Calculated properties

| Compound | Space group | System | Theory | Remark | Result | measured |
|---|---|---|---|---|---|---|
| Sr3MnV2O9 | P1 | - | r2SCAN meta-GGA | - | net magnetic moment 0.3 μB/atom | - |
| ordered Ge0.375Si0.625 | Pmm2 | - | GGA-PBEsol | - | volume 21 Å³/atom | - |
| CoB | Pnma | at 10 GPa | r2SCAN meta-GGA | doubtful | density of states within about 0.2 eV of the Fermi level 0.158 states/eV per atom | - |
| Sr2InVO6 | Fm-3m | - | r2SCAN meta-GGA | doubtful: it includes the strain energy of another functional's geometry | formation energy -2.7 eV/atom | - |
| GaBBi2 | P3m1 | +1.6% biaxial strain in the (0001) plane, other dimensions held | PBEsol+D3(BJ) | - | calculated band gap 0.0 eV | - |
| Pd3In2Bi2 | C2/m | - | DFT-LDA | - | density of states within about 0.2 eV of the Fermi level 0.434 states/eV per atom | - |
| fcc Er | - | +0.8% uniaxial strain along [001] | GGA-PBEsol | - | volume 30 Å³/atom | unstrained Er (P63/mmc): volume = 30.64 Å³/atom (diffraction) |
| alpha-Cr2O3 | - | +1% biaxial strain in the (0001) plane | GGA-PBEsol | - | net magnetic moment 0.0 μB/atom | - |
| CoCu | P-6m2 | - | vdW-DF | - | density of states within about 0.2 eV of the Fermi level 0.994 states/eV per atom; mean Fermi velocity 3.253 10⁵ m/s; spin polarisation near the Fermi level -66.69 %; largest spin moment on one atom 1.583 μB | - |
| 4H-Ge | P63/mmc | - | MACE-MPA-0 (machine-learned potential) | - | volume 23 Å³/atom | Ge (Fd-3m): volume = 22.64 Å³/atom (298 K, diffraction) |
| Ga3PAs2 | P3m1 | - | GFN1-xTB (tight binding) | - | volume 23 Å³/atom | - |
| CdMnCl4 | - | 2D slab, +1.2% biaxial strain in its plane | HSE06 hybrid DFT | - | net magnetic moment 0.8 μB/atom | - |